Simulation summary

When CuSnF6 (P-1, No. 2) is calculated with r2SCAN, the max. atomic spin moment ms is 0.805 μB.
We ran PET-OMat-S (machine-learned potential) on ZnSnN2 (R3m, No. 160) and found that its atomic volume is 14.0 A^3/atom.
We ran PW91 on β-Ga2O3 (C2/m, No. 12) and found that its calculated Eg is 1.98 eV. As measured, Ga2O3 (C2/m) has a band gap of 4.6 eV (β).
When Si3C2Ge (P3m1) is calculated with PET-OMat-S (machine-learned potential) (remark: without LO-TO splitting), the highest Γ-point phonon frequency is 801 cm⁻¹.
We ran r2SCAN on Heusler LiAg2In (+2% strain along [111], no Poisson relaxation) and found that its average nearest-neighbor distance ⟨dNN⟩ is 2.848 angstrom, its shortest center-to-vertex distance in the Li coordination polyhedron is 2.845 angstrom and its longest Li–neighbour distance in the first coordination sphere is 2.923 angstrom.
We ran PBEsol on NaLaHf2O6 (Imm2, No. 44) and found that its atomic volume is 13.0 A^3/atom.
When ThCr2Si2-type BaCo2As2 (I4/mmm) is calculated with PBE, the net magnetization is 0.20 μB/atom.
We ran PET-OMat-S (machine-learned potential) on CoNi3Si8 (Pmmm, No. 47) and found that its atomic volume is 13.1 A^3/atom.
When HfZr3O8 (Immm, No. 71) is calculated with SevenNet-l3i5+D3(BJ) (machine-learned potential), the G_Hill is 86.63 GPa and the Young's modulus E in the Hill approximation is 227.9 GPa.
We ran PBE+D3(BJ) on InGaSe2 (R3m) and found that its calculated minimum direct energy gap is 0.325 eV.
We ran HSE06@PBE on SnPBr (P3m1, No. 156) (pressurized to 2 GPa) and found that its calculated Eg is 1.01 eV.
When ScTaSnAs (Pmmn, No. 59) is calculated with PET-OMAD-S (machine-learned potential) (remark: doubtful: it relaxed to a cell whose proportions differ from the given one's by over 8%), the formation enthalpy is -0.46 eV per atom.
We ran PBEsol on MnFe2Pt3Ni6 (Pmm2, No. 25) (under biaxial strain of +1.2% in the (100) plane) and found that its D(E) averaged from about 0.4 eV below to about 0.4 eV above EF is 0.787 states/eV per atom, its spin polarization near the Fermi level is -35.50 %, its max. atomic spin moment ms is 3.405 μB, its E(ε) − E(0) is 2.784 meV per atom and its mean biaxial stress (tension positive) is 3.258 GPa.
When HfVS4 (P-3m1, No. 164) (under biaxial strain of +2% in the (0001) plane) is calculated with r2SCAN+rVV10, the net magnetization is 0.18 μB/atom.
When Li3Pb (Fm-3m, No. 225) is calculated with r2SCAN+D3(BJ), the bulk modulus B0 is 29 GPa.
We ran PBEsol0 on Bi2FeAlO6 (R3) (remark: not the ground state) and found that its calculated Eg is 3.95 eV.
When BiSbS3 (C2/m, No. 12) is calculated with PBE+D3(BJ), the formation enthalpy is -0.40 eV per atom.
When Mg2HfGeO6 (R3, No. 146) is calculated with RPBE (remark: doubtful: it includes the strain energy of another functional's geometry), the formation enthalpy is -2.42 eV per atom.
We ran r2SCAN on Ca3MnCr2O8 (P21, No. 4) and found that its net magnetization is 0.64 μB/atom.
When GeSi3O8 (Cmmm, No. 65) is calculated with PET-OMat-S (machine-learned potential), the minimum optical phonon frequency ω_min at the Γ point (imaginary modes negative) is 184.6 cm⁻¹.
When In2AlAs3 (Pm) (-1.2% uniaxial strain along [100]) is calculated with HSE06@PBE, the calculated Eg is 0.99 eV.
We ran PBE on face-centered cubic Au (remark: doubtful) and found that its atomic volume is 18.2 A^3/atom. In the lab, Au (Fm-3m) shows a volume of 16.88 Å³/atom (293 K, diffraction).
We ran PBEsol on Mg2TiGeO6 (R3, No. 146) (remark: doubtful: it includes the strain energy of another functional's geometry) and found that its formation enthalpy is -2.64 eV per atom.
We ran SevenNet-0 (machine-learned potential) on PrOCl (P4/nmm, No. 129) (under biaxial strain of -1.5% in the (001) plane) and found that its atomic volume is 19.2 A^3/atom. Experiment gives unstrained PrOCl (P4/nmm) a volume of 18.63 Å³/atom (diffraction).
When BaZrO2I2 (P4mm) is calculated with SevenNet-0+D3(BJ) (machine-learned potential) (remark: without LO-TO splitting), the highest Γ-point phonon frequency is 464 cm⁻¹.
We ran LDA on FeSbS4 (Cm) (+6.75% shear strain between [010] and [001]) and found that its calculated Eg is 0.00 eV.
We ran HSE06@PBE on Y2GeSiO7 (Cm, No. 8) (under uniaxial strain of -0.5% in the [001] direction) and found that its calculated Eg is 6.16 eV.
We ran PBEsol on Fe7Co4Ni3 (P4mm, No. 99) (shear strain of +0.75% between the [110] and [001] directions) and found that its average nearest-neighbor distance ⟨dNN⟩ is 2.414 angstrom, its shortest center-to-vertex distance in the Ni coordination polyhedron is 2.399 angstrom and its longest Ni–neighbour distance in the first coordination sphere is 2.862 angstrom.
When a two-dimensional (2D) nanosheet of VOBr (+1.5% in-plane biaxial strain) is calculated with LDA, the electron work function is 4.92 eV.
We ran LDA on NaLi5As2 (P3m1, No. 156) and found that its hole effective mass (harmonic mean over directions) is 0.444 m0, its G_Hill is 28.62 GPa, its Young's modulus E in the Hill approximation is 68.21 GPa, its C11 is 88.65 GPa and its C12 is 20.23 GPa.
When cubic Mn3Ga (Fm-3m) is calculated with PBEsol (remark: not the ground state), the Debye temperature from elastic constants is 468.6 K.
We ran LDA on Mg6SeTe5 (Cmmm, No. 65) (remark: doubtful: the gap is so narrow that the bands may be inverted) and found that its hole effective mass (harmonic mean over directions) is 0.457 m0.